Q: What does hybrid DFT (HSE06) give for Fe$_{5}$CoRh$_{2}$ (space group I4/mmm) ((001) biaxial strain, ε = -2.25%)?
A: The calculated band gap is 0.00 eV.

Task: estimate the DFT (PBEsol) result for Ba$_{3}$RuS$_{6}$ (space group R$\bar{3}$c).
Answer: density of states within about 0.4 eV of the Fermi level 0.750 states/eV per atom

Q: What does DFT (r2SCAN) give for La$_{2}$NBi (space group P4/nmm)?
A: The volume is 27.8 Å³/atom.

Q: What does rVV10 give for C$_{12}$H$_{14}$Cl$_{2}$N$_{2}$O$_{8}$ (space group P$\bar{1}$) (pressure: 4.5 GPa)?
A: The volume is 8.4 Å³/atom.
Experiment gives C12H14Cl2N2O8 (P-1) at ambient pressure a volume of 10.17 Å³/atom (120 K, diffraction).